Simulation summary

- MnMgTeO6 [P312], at 4 GPa: DFT-HSE06 (remark: not the ground state) maximum site-projected spin moment 2.890 Bohr magnetons
- gamma-MnS [P63mc], at 1.5 GPa: WC (remark: not the ground state; doubtful: differences from other cells or methods may come from unequal k-meshes, smearings or other settings) maximum site-projected spin moment 4.075 Bohr magnetons, magnetocrystalline anisotropy energy E_MCA (positive favors an easy axis) -0.009 meV per atom, MCA energy density (+ easy axis, − easy plane) -0.071 MJ/m³, local orbital moment on the most magnetic species 0.008 Bohr magnetons; vs experiment: MnS (wurtzite, P63mc) at ambient pressure: ordered moment 5 μB (for Mn)
- NiMnGe [P63/mmc], spins 90° spiral: rVV10 maximum site-projected spin moment 2.793 Bohr magnetons
- MgEu2H6 [P-3m1]: WC maximum site-projected spin moment 6.779 Bohr magnetons
- CuF3 [C2/m]: PBEsol+D3 maximum site-projected spin moment 1.061 Bohr magnetons
- CrLiS2 [C2/m], at 6 GPa: DFT-r2SCAN maximum site-projected spin moment 2.816 Bohr magnetons; vs experiment: CrLiS2 (P-3m1) at ambient pressure: ordered moment 2.26 μB (powder, for Cr, neutron diffraction)
- Pu2O2S [P-3m1], +0.8% uniaxial strain along [0001]: HSE12s maximum site-projected spin moment 4.436 Bohr magnetons, E_strain 0.524 meV per atom, uniaxial stress (tension positive) 1.115 GPa
- Sn2MnSe3S3 [Cm]: HISS maximum site-projected spin moment 3.888 Bohr magnetons
- V2MgS4 [Fd-3m], spins parallel: DFT-PBEsol maximum site-projected spin moment 1.833 Bohr magnetons, average DOS within approximately ±0.4 eV of the Fermi level 0.763 states/eV per atom, spin polarization around the Fermi energy 95.89 %
- U3O8 [Cmmm], +0.75% biaxial strain in the (010) plane: DFT-HSE06 maximum site-projected spin moment 0.845 Bohr magnetons, E_strain 2.157 meV per atom, average in-plane normal stress (+ tensile, − compressive) 3.026 GPa
- BaSrCo4O8 [P-3], -1.5% uniaxial strain along [0001]: DFT-HSE06 maximum site-projected spin moment 3.062 Bohr magnetons
- GdCdAsO [P4/nmm]: PBEsol+SOC maximum site-projected spin moment 6.720 Bohr magnetons, magnitude of the largest atomic orbital magnetic moment 0.034 Bohr magnetons
- NiFeF6 [R-3]: DFT-HSE06 maximum site-projected spin moment 4.173 Bohr magnetons
- VLuPO [Pmma]: DFT-PBEsol maximum site-projected spin moment 1.651 Bohr magnetons
- CrRuP [Pnma]: LDA (VWN) maximum site-projected spin moment 2.487 Bohr magnetons
- OsS2Br12 [C2/m], at 1.5 GPa: DFT-HSE06 maximum site-projected spin moment 1.372 Bohr magnetons
- MnO [Cm]: B1WC maximum site-projected spin moment 4.376 Bohr magnetons; vs experiment: MnO (Fm-3m): ordered moment 4.79 μB (for Mn)
- PtVTiS6 [Cm], -3% biaxial strain in the (010) plane: HSE06+D3(BJ) maximum site-projected spin moment 1.166 Bohr magnetons
- ZrTa2VS8 [P2/m]: HSE03 maximum site-projected spin moment 1.779 Bohr magnetons
- NdAuO2 [R-3m]: DFT-HSE06 maximum site-projected spin moment 2.824 Bohr magnetons
- V3Mg2O8 [C2/m]: DFT-r2SCAN maximum site-projected spin moment 0.979 Bohr magnetons
- CrCaF6 [R-3]: HISS (remark: doubtful: it relaxed to a cell whose proportions differ from the given one's by over 8%) maximum site-projected spin moment 1.726 Bohr magnetons
- NiBa2Ge2O7 [P-421m]: WC maximum site-projected spin moment 1.567 Bohr magnetons
- NiUBa2O6 [Fm-3m]: DSH maximum site-projected spin moment 1.809 Bohr magnetons